DFT results

IrNi3Cu4 (Cmm2) / LDA (remark: doubtful: it includes the strain energy of another functional's geometry) / E_form 0.1 eV per atom
TiSn2TaSe3S5 (Pm) / MS-PBEl (remark: doubtful: it includes the strain energy of another functional's geometry) / E_form -0.6 eV per atom
Ti2VAu (P42/mmc) / HSE06 / E_form -0.2 eV per atom
KIn2TiCl6 (R3) / GGA-PBEsol / E_form -1.4 eV per atom
NbOBr2I (C2) / LDA (remark: doubtful: it includes the strain energy of another functional's geometry) / E_form -1.8 eV per atom
HfMnSe4 (C2/m) / r2SCAN+rVV10 / E_form -1.1 eV per atom
Mg2CdHg4Te7 (R3m) / GGA-PBEsol / E_form -0.4 eV per atom
MnNi2Al (P4/mmm) / GGA-PBEsol / E_form -0.4 eV per atom; vs expt.: MnNi2Al (alloy, Pm-3m): formation enthalpy = -128 kJ/mol (high-temperature direct reaction calorimetry)
C10H12N4O5S (P1) / r2SCAN+D3(BJ) / E_form -0.4 eV per atom
C11H24Cl6In2Te2 (P-1) / rVV10 / E_form -0.4 eV per atom
MgAu2Ga (Fm-3m) / LAK / E_form -0.3 eV per atom
YScCO (R-3m) / SCAN+rVV10 / E_form -2.1 eV per atom
YbCo2O4 (P2/m) / GGA-PBEsol / E_form -1.7 eV per atom
Ba2WCuO6 (I4/mmm) / LDA (remark: doubtful: it includes the strain energy of another functional's geometry) / E_form -2.8 eV per atom
Fe2PtNiN (P4/mmm) / HSE06 (remark: doubtful: it includes the strain energy of another functional's geometry) / E_form -0.3 eV per atom
Co5Ni3 (Cmmm) / r²SCAN / E_form 0.0 eV per atom